Computed values

DFT-r2SCAN predicts that Sn₂CaS₃ (#139) has an average volume per atom of 24.2 Å^3/atom. MACE-MPA-0 (machine-learned potential) predicts that CdInPSe (R3m) has an average volume per atom of 27.9 Å^3/atom. DFT-PBEsol gives Sn₄PbS₅ (#166) an average volume per atom of 24.1 Å^3/atom. PET-OMat-S (machine-learned potential) gives AlCuNi₂ (#139) an average volume per atom of 11.5 Å^3/atom. TM gives AlSiCN (#156) an average volume per atom of 10.3 Å^3/atom. GAM gives Al₃RuWTi (#38) an average volume per atom of 14.7 Å^3/atom. DFT-r2SCAN predicts that calcium fluoride (#58) has an average volume per atom of 16.0 Å^3/atom. When CaF2 (Fm-3m) is measured, the volume is 13.50 Å³/atom (100 K, diffraction). MACE-MPA-0 (machine-learned potential) predicts that Lu₂BaO₄ (#63) has an average volume per atom of 15.2 Å^3/atom. DFT-PBEsol predicts that copper peroxide (#71) (remark: doubtful) has an average volume per atom of 9.8 Å^3/atom. In the lab, CuO2 (Fmmm) shows a volume of 18.93 Å³/atom (diffraction). DFT-PBEsol predicts that GaAlP2 (Cm) has an average volume per atom of 20.3 Å^3/atom. SevenNet-l3i5 (machine-learned potential) gives Ni₃WTi₄ (#123) (remark: doubtful: it relaxed to a cell whose proportions differ from the given one's by over 8%) an average volume per atom of 14.2 Å^3/atom. MS2 gives IrScLiP (#216) an average volume per atom of 13.9 Å^3/atom. PET-OMAD-S (machine-learned potential) gives CaMgTe₂ (#123) an average volume per atom of 28.6 Å^3/atom. PBEsol+D3 gives CaCu₂GeTe₄ (#121) (-2.4% biaxial strain in the (100) plane) an average volume per atom of 28.3 Å^3/atom. DFT-HSE06 predicts that AuZn5 (P-62m) (at 10 GPa) has an average volume per atom of 13.8 Å^3/atom. DFT-r2SCAN predicts that strontium selenate (#141) has an average volume per atom of 15.5 Å^3/atom. Experiment gives SrSeO4 (P21/c) a volume of 14.52 Å³/atom (diffraction). DFT-r2SCAN gives ZrHf₃O₈ (#10) an average volume per atom of 12.6 Å^3/atom. BEEF-vdW gives Ca₆SiGeO₂ (#225) an average volume per atom of 21.4 Å^3/atom. DFT-PBEsol gives In₂Sc₂YN₅ (#166) an average volume per atom of 12.3 Å^3/atom. DFT-r2SCAN predicts that SnB2TiO6 (R-3) (-0.8% biaxial strain in the (11-20) plane) has an average volume per atom of 11.0 Å^3/atom. Stillinger-Weber (force field) predicts that Zn₃Cd₄S₅Te₂ (#160) has an average volume per atom of 24.7 Å^3/atom. DFT-r2SCAN gives BaLaZn4 (P6/mmm) an average volume per atom of 25.4 Å^3/atom. DFT-r2SCAN gives SbSO (#139) (-2% uniaxial strain along [110]) an average volume per atom of 17.3 Å^3/atom. MS-PBEl gives V₂ScYO₈ (#82) (+0.75% biaxial strain in the (001) plane) an average volume per atom of 11.5 Å^3/atom.